With MACE-MPA-0 (machine-learned potential), we obtain for CaTa2O6 (P42/mnm) a bulk modulus K of 173 GPa.

Calculations on the iron germanide Fe$_{3}$Ge$_{2}$ (P$\bar{6}$m2) with PBEsol yield a bulk modulus K of 166 GPa.

With PBE, we obtain for InB$_{3}$N$_{4}$ (P3m1) a bulk modulus K of 246 GPa.

Measurements on NbN (Fm-3m) find a bulk modulus of 292 GPa (single crystal, from measured single-crystal elastic constants). With PBE, we obtain for NbN (Fm-3m) a bulk modulus K of 310 GPa.

Experimentally, PbTe (Fm-3m) has a bulk modulus of 40.9 GPa (cubic, 302 K). Calculations on rock-salt lead monotelluride (Fm$\bar{3}$m) with PBE yield a bulk modulus K of 39 GPa.

Measurements on ZnTe (zincblende, F-43m) find a bulk modulus of 51 GPa. Calculations on rock-salt zinc telluride with PBEsol yield a bulk modulus K of 65 GPa.

With MACE-MPA-0+D3(BJ) (machine-learned potential), we obtain for TiSiC2 (P3m1) a bulk modulus K of 182 GPa.

With PET-OMat-S+D3(BJ) (machine-learned potential), we obtain for Cd2AsBr (R3m) (remark: doubtful: the cell is unstable against strain in DFT) a bulk modulus K of 28 GPa.

Calculations on the tungsten molybdenum carbide WMo$_{3}$C$_{4}$ (Pmm2) with SevenNet-0 (machine-learned potential) yield a bulk modulus K of 361 GPa.

With PET-MAD-S 1.6 (machine-learned potential), we obtain for MgZnSi (P-6m2) (remark: doubtful: it relaxed to a cell whose proportions differ from the given one's by over 8%) a bulk modulus K of 57 GPa.

Experimentally, MgGeO3 (R-3) has a bulk modulus of 187 GPa (ilmenite, cubic-anvil XRD). With PBEsol, we obtain for ilmenite-type magnesium metagermanate (R$\bar{3}$) a bulk modulus K of 176 GPa.

As measured, Ni (Fm-3m) has a bulk modulus of 188 GPa (fcc, 0 K). With PBEsol, we obtain for gamma-nickel a bulk modulus K of 230 GPa.

With PET-OMAD-S (machine-learned potential), we obtain for the indium gallium aluminum arsenide In$_{3}$Ga$_{2}$AlAs$_{6}$ (C222) a bulk modulus K of 59 GPa.

In experiments on AlN (wurtzite, P63mc), the bulk modulus is 220 GPa. Calculations on 3C-aluminium nitride with PBE yield a bulk modulus K of 194 GPa.

With PET-OMat-S (machine-learned potential), we obtain for MnCuPd2 (Pmmm) (remark: not the ground state) a bulk modulus K of 139 GPa.

With PET-MAD-S 1.6 (machine-learned potential), we obtain for the gold copper silicide Au$_{3}$CuSi$_{4}$ (P2/m) a bulk modulus K of 122 GPa.

Calculations on the Pt-Pb compound PtPb$_{2}$ (P31m) with SevenNet-0 (machine-learned potential) yield a bulk modulus K of 32 GPa.

Calculations on TiTaO4 (R-3m) with CHGNet 0.3.0 (machine-learned potential) yield a bulk modulus K of 254 GPa.

With SevenNet-l3i5 (machine-learned potential), we obtain for PdNi$_{7}$Ge$_{7}$Si (Pm) a bulk modulus K of 141 GPa.

Calculations on Ba2BiTaS6 (Fm-3m) (at 4 GPa) with PBEsol yield a bulk modulus K of 86 GPa.

When BeSe (zinc blende (B3), F-43m) is measured, the bulk modulus is 92.2 GPa (powder, 300 K). With PBE, we obtain for wurtzite beryllium selenide a bulk modulus K of 75 GPa.

Calculations on the zirconium ruthenium carbide ZrRuC (P$\bar{6}$2m) with PET-OMat-S (machine-learned potential) yield a bulk modulus K of 229 GPa.

Calculations on NiCuAl5 (R3m) with EAM (force field) yield a bulk modulus K of 81 GPa.

With PET-OMat-S (machine-learned potential), we obtain for VWGe4 (Pmc21) a bulk modulus K of 144 GPa.

Experimentally, CuCl (F-43m) has a bulk modulus of 38.1 GPa (powder, high-pressure neutron diffraction). Calculations on CuCl (Fm-3m) with CHGNet 0.3.0 (machine-learned potential) yield a bulk modulus K of 58 GPa.

With PET-MAD-S 1.6 (machine-learned potential), we obtain for NaAuS2 (I41/amd) a bulk modulus K of 48 GPa.

Calculations on ScCu$_{2}$PS$_{2}$ (I4/mmm) with MACE-MPA-0 (machine-learned potential) yield a bulk modulus K of 74 GPa.

With PBEsol, we obtain for the cesium rubidium chloride CsRbCl$_{2}$ (P$\bar{3}$m1) a bulk modulus K of 15 GPa.

With PET-OMat-S (machine-learned potential), we obtain for YIn5N6 (C2/m) a bulk modulus K of 165 GPa.

With PET-OMAD-S+D3(BJ) (machine-learned potential), we obtain for TeCrO6 (Pm) a bulk modulus K of 39 GPa.

Calculations on Sn$_{2}$GeSi (R3m) with GFN1-xTB (tight binding) yield a bulk modulus K of 49 GPa.

Calculations on the Mn-Fe-Co-Ni compound MnFe$_{2}$CoNi$_{12}$ (R$\bar{3}$m) with PET-OMat-S (machine-learned potential) yield a bulk modulus K of 174 GPa.